DFT results

Q: What does PET-OMat-S (machine-learned potential) give for FeMgTe2 in P3m1?
A: The polycrystalline shear modulus in the Voigt-Reuss-Hill approximation is 10.31 GPa, the E_VRH is 28.38 GPa, the elastic stiffness c11 is 56.15 GPa, the elastic stiffness c12 is 34.46 GPa, the elastic stiffness c13 is 26.06 GPa and the elastic stiffness c33 is 60.57 GPa.

Q: What does PBE+D3(BJ) give for In3P2Sb in Imm2?
A: The polycrystalline shear modulus in the Voigt-Reuss-Hill approximation is 26.36 GPa, the E_VRH is 68.26 GPa, the isotropic Poisson ratio (VRH) is 0.295, the estimated Vickers hardness (empirical correlation) is 3.980 GPa, the polycrystalline longitudinal sound velocity is 4.214 km s⁻¹ and the S-wave velocity of the polycrystalline material is 2.273 km s⁻¹.

Task: estimate the r2SCAN meta-GGA result for SnSi3 in P3m1.
Answer: polycrystalline shear modulus in the Voigt-Reuss-Hill approximation 51.85 GPa, E_VRH 126.9 GPa, elastic stiffness c11 151.5 GPa, elastic stiffness c12 43.12 GPa, elastic stiffness c13 28.99 GPa and elastic stiffness c33 185.2 GPa

In experiments on K (Im-3m), the shear modulus is 1.3 GPa (bcc), the Young's modulus is 3.53 GPa (bcc, 90 K), the C11 is 3.7 GPa (300 K), the C12 is 3.1 GPa (300 K) and the C44 is 1.88 GPa (single crystal, 298 K, adiabatic).
Q: What does BLYP give for body-centered cubic elemental potassium (remark: doubtful: the pseudopotential, basis or grid may have caused an error)?
A: The polycrystalline shear modulus in the Voigt-Reuss-Hill approximation is 2.18 GPa, the E_VRH is 5.81 GPa, the elastic stiffness c11 is 7.21 GPa, the elastic stiffness c12 is 5.28 GPa and the elastic stiffness c44 is 3.71 GPa.

Task: estimate the MACE-MPA-0+D3(BJ) (machine-learned potential) result for Ba2BiSbO6 in Fm-3m.
Answer: polycrystalline shear modulus in the Voigt-Reuss-Hill approximation 58.82 GPa, E_VRH 153.4 GPa, elastic stiffness c11 252.3 GPa, elastic stiffness c12 69.58 GPa, elastic stiffness c44 43.47 GPa and isotropic Poisson ratio (VRH) 0.304

Task: estimate the r2SCAN meta-GGA result for yttrium(III) fluoride in Pm-3m.
Answer: polycrystalline shear modulus in the Voigt-Reuss-Hill approximation 30.07 GPa, E_VRH 79.86 GPa, elastic stiffness c11 208.7 GPa, elastic stiffness c12 11.67 GPa and elastic stiffness c44 9.57 GPa

Task: estimate the MACE-MPA-0+D3(BJ) (machine-learned potential) result for ZrHfGe2O8 in Cmm2.
Answer: polycrystalline shear modulus in the Voigt-Reuss-Hill approximation 96.14 GPa and E_VRH 247.3 GPa

Task: estimate the GGA-PBEsol result for rock-salt indium mononitride.
Answer: polycrystalline shear modulus in the Voigt-Reuss-Hill approximation 105.8 GPa, E_VRH 265.9 GPa, elastic stiffness c11 291.9 GPa, elastic stiffness c12 126.6 GPa, elastic stiffness c44 124.8 GPa and isotropic Poisson ratio (VRH) 0.256

Q: What does MACE-MPA-0+D3(BJ) (machine-learned potential) give for TaNaSO2 in P4/mmm?
A: The polycrystalline shear modulus in the Voigt-Reuss-Hill approximation is 79.88 GPa, the E_VRH is 201.9 GPa, the elastic stiffness c11 is 383.2 GPa, the elastic stiffness c12 is 71.32 GPa, the elastic stiffness c13 is 45.26 GPa and the elastic stiffness c33 is 232.6 GPa.

Task: estimate the MACE-MPA-0 (machine-learned potential) result for Pt2FeCuF12 in P-1.
Answer: polycrystalline shear modulus in the Voigt-Reuss-Hill approximation 22.03 GPa and E_VRH 54.64 GPa

Q: What does SevenNet-0 (machine-learned potential) give for Mo2Nb3CN4 in Amm2?
A: The polycrystalline shear modulus in the Voigt-Reuss-Hill approximation is 128.0 GPa, the E_VRH is 335.8 GPa, the isotropic Poisson ratio (VRH) is 0.311, the polycrystalline longitudinal sound velocity is 7.534 km s⁻¹, the S-wave velocity of the polycrystalline material is 3.944 km s⁻¹ and the Debye temperature ΘD from the average sound velocity is 593.0 K.

Task: estimate the MACE-MPA-0 (machine-learned potential) result for InGaAlP3 in Imm2.
Answer: polycrystalline shear modulus in the Voigt-Reuss-Hill approximation 39.66 GPa, E_VRH 102.6 GPa, isotropic Poisson ratio (VRH) 0.293, estimated Vickers hardness (empirical correlation) 5.989 GPa, polycrystalline longitudinal sound velocity 6.040 km s⁻¹ and S-wave velocity of the polycrystalline material 3.266 km s⁻¹

Q: What does PET-MAD-S 1.6 (machine-learned potential) give for TiSiC2 in P3m1?
A: The polycrystalline shear modulus in the Voigt-Reuss-Hill approximation is 97.31 GPa, the E_VRH is 248.8 GPa, the elastic stiffness c11 is 353.7 GPa, the elastic stiffness c12 is 127.7 GPa, the elastic stiffness c13 is 126.1 GPa and the elastic stiffness c33 is 243.7 GPa.

Q: What does GGA-PBEsol give for zinc-blende SiGe in F-43m?
A: The polycrystalline shear modulus in the Voigt-Reuss-Hill approximation is 57.17 GPa, the E_VRH is 138.8 GPa, the elastic stiffness c11 is 137.8 GPa, the elastic stiffness c12 is 52.40 GPa and the elastic stiffness c44 is 69.50 GPa.

Q: What does SevenNet-l3i5 (machine-learned potential) give for AuPtCs2H6 in Fm-3m?
A: The polycrystalline shear modulus in the Voigt-Reuss-Hill approximation is 5.39 GPa, the E_VRH is 14.49 GPa, the elastic stiffness c11 is 37.84 GPa, the elastic stiffness c12 is 4.32 GPa, the elastic stiffness c44 is 1.90 GPa and the isotropic Poisson ratio (VRH) is 0.344.

Q: What does GFN1-xTB (tight binding) give for Al2PAs in Cc?
A: The polycrystalline shear modulus in the Voigt-Reuss-Hill approximation is 33.59 GPa, the E_VRH is 86.70 GPa, the frequency of the highest optical mode at Γ in the computed cell is 401.2 1/cm and the relative energy E_rel (reference: Cm ordering) is 0.006 meV atom⁻¹.

When unstrained SbIn (F-43m) is measured, the shear modulus is 23 GPa (isotropic average) and the Poisson's ratio is 0.298 (isotropic average of measured elastic constants).
Q: What does GGA-PBE give for SbIn in Pm-3m (same cell size and shape as RhIn) (remark: doubtful)?
A: The polycrystalline shear modulus in the Voigt-Reuss-Hill approximation is 48.73 GPa and the isotropic Poisson ratio (VRH) is 0.431.

Task: estimate the MACE-MPA-0 (machine-learned potential) result for Ga4PAsSb2 in Ama2.
Answer: polycrystalline shear modulus in the Voigt-Reuss-Hill approximation 30.68 GPa and E_VRH 77.90 GPa

Q: What does GFN1-xTB (tight binding) give for Al3In2P2As3 in R3m?
A: The polycrystalline shear modulus in the Voigt-Reuss-Hill approximation is 13.00 GPa, the E_VRH is 36.54 GPa, the elastic stiffness c11 is 94.92 GPa, the elastic stiffness c12 is 49.32 GPa, the elastic stiffness c13 is 43.56 GPa and the elastic stiffness c33 is 115.3 GPa.

Task: estimate the SevenNet-0 (machine-learned potential) result for Si3CO8 in C2.
Answer: polycrystalline shear modulus in the Voigt-Reuss-Hill approximation 47.75 GPa and E_VRH 93.69 GPa

Q: What does PET-OMAD-S (machine-learned potential) give for Al4Ga4As7Sb in Pm?
A: The polycrystalline shear modulus in the Voigt-Reuss-Hill approximation is 35.75 GPa and the E_VRH is 90.20 GPa.

Q: What does SevenNet-0+D3(BJ) (machine-learned potential) give for HfSi6C7 in R3m?
A: The polycrystalline shear modulus in the Voigt-Reuss-Hill approximation is 80.17 GPa, the E_VRH is 214.5 GPa, the elastic stiffness c11 is 373.3 GPa, the elastic stiffness c12 is 156.7 GPa, the elastic stiffness c13 is 125.5 GPa and the elastic stiffness c33 is 422.9 GPa.

Task: estimate the GFN1-xTB (tight binding) result for Ga5AlN6 in Cm.
Answer: polycrystalline shear modulus in the Voigt-Reuss-Hill approximation 52.13 GPa, E_VRH 132.8 GPa, isotropic Poisson ratio (VRH) 0.273, estimated Vickers hardness (empirical correlation) 7.872 GPa, polycrystalline longitudinal sound velocity 5.810 km s⁻¹ and S-wave velocity of the polycrystalline material 3.245 km s⁻¹

Q: What does CHGNet 0.3.0 (machine-learned potential) give for lithium nickel dioxide in P4/mmm (same cell size and shape as LiTiO2)?
A: The polycrystalline shear modulus in the Voigt-Reuss-Hill approximation is 40.12 GPa, the E_VRH is 106.1 GPa, the elastic stiffness c11 is 145.3 GPa, the elastic stiffness c12 is 66.58 GPa, the elastic stiffness c13 is 71.49 GPa and the elastic stiffness c33 is 198.0 GPa.